cubic LaO2 (space group Fm-3m), at a pressure of 4 GPa / WC / theoretical band-gap energy 0.00 eV
monoclinic MnPSe3 (space group C2/m), lattice fixed to that of MnPS3 / r2SCAN0 (remark: doubtful: the step to a band edge, which was taken from another method's bands, may not hold here) / theoretical band-gap energy 2.47 eV; vs measured: unstrained MnPSe3 (R-3): optical gap 2.5 eV
trigonal Ti2Nb3VN6 (space group P3m1) / GGA-PBE / theoretical band-gap energy 0.00 eV
cubic GdPtHgAg (space group F-43m) / GGA-PBE / theoretical band-gap energy 0.00 eV
trigonal GeSi2 (space group P3m1) / GW (G0W0@PBE) / theoretical band-gap energy 0.92 eV
trigonal ZrSnS3Se (space group P3m1), +1.5% biaxial strain in (0001), no Poisson relaxation / HSE06@PBE / theoretical band-gap energy 1.38 eV
WHf3Se2Te6 (space group P3m1), on the lattice of WMo3Se2Te6 / revPBE / theoretical band-gap energy 0.00 eV
NaBrF (space group I4/mmm) / GW (G0W0@PBE) / theoretical band-gap energy 3.42 eV
jacutingaite Pt2HgSe3 / GGA-PBE / theoretical band-gap energy 0.00 eV
Y8O8STe3 (space group P4/mmm), at 4 GPa / PBE0@PBE / theoretical band-gap energy 2.70 eV
SnGeSb4Te8, freestanding sheet / HSE06@PBE / theoretical band-gap energy 0.43 eV
rhombohedral MgGeN2 (space group R3m) / vdW-DF-cx / theoretical band-gap energy 0.00 eV; vs measured: MgGeN2 (Pna21): band gap 4.28 eV (film, optical transmittance)
tetragonal HfZrTi2S8 (space group P422) / HSE / theoretical band-gap energy 0.97 eV
tetragonal Cs2Sn2Cl3Br3 (space group P4mm) / HSE06@PBE / theoretical band-gap energy 1.11 eV; vs measured: CsSnCl1.5Br1.5 (alloy, Pm-3m): band gap 2.26 eV (diffuse reflectance)
PtSe2, freestanding sheet, +2.4% in-plane biaxial strain / GGA-PBE / theoretical band-gap energy 1.19 eV
hexagonal AlB2As3 (space group P-6m2), at a pressure of 0.5 GPa / revPBE+D3(BJ) / theoretical band-gap energy 0.00 eV